Simulation summary

When V₂W₂O₁₁ in P1̄ is calculated with r2SCAN, the mass density is 5.51 g cm⁻³, the formation energy with respect to competing phases is 21 meV/atom and the crystal binding energy relative to isolated atoms is 6.14 eV/atom.
When LiCuO₂ in I4₁/amd is calculated with r2SCAN+U+rVV10, Reuss's bound at 300 K, the bulk modulus at room temperature (Reuss average, r2SCAN+U) is 129.0 GPa.
We ran HSE06 on BiInSe₂ in R3̄m and found that its mass density is 6.89 g cm⁻³ and its formation energy with respect to competing phases is 114 meV/atom.
We ran r2SCAN+rVV10 on Cu6As4S9 in P21 and found that its shear modulus is 29 GPa and its elastic modulus is 76 GPa.
We ran r2SCAN on AgMg₂AlS₄ in I4̄2m and found that its electronic part of the relative permittivity at the r²SCAN level is 4.44.
When Na₃IrB in P4/nmm is calculated with r2SCAN, the magnetic moment is 0.00 μ_B/atom.
When ZnAs in P2₁/c (temperature: 300) is calculated with Boltzmann equation in r2SCAN, the orientation-averaged phonon thermal conductivity at room temperature from r²SCAN Boltzmann transport calculations is 4.24 W m⁻¹ K⁻¹, the lowest principal lattice thermal conductivity at room temperature from the phonon Boltzmann equation with r2SCAN force constants is 3.43 W m⁻¹ K⁻¹, the highest-to-lowest directional ratio of lattice thermal conductivity κl at room temperature obtained by solving the BTE with r2SCAN force constants is 1.57, the mean relative spectral width of the phonon modes at room temperature from Boltzmann transport theory at the r²SCAN level is 4.57 % and the off-diagonal share of the lattice thermal conductivity at room temperature from r2SCAN Boltzmann transport is 4.09 %. Measurements on ZnAs (Pbca) find a thermal conductivity of 2 W/(m K) (295 K, total conductivity measured at 2-400 K).
When TiRu₃O₈ in Immm is calculated with r2SCAN, the shear modulus is 102 GPa and the elastic modulus is 270 GPa.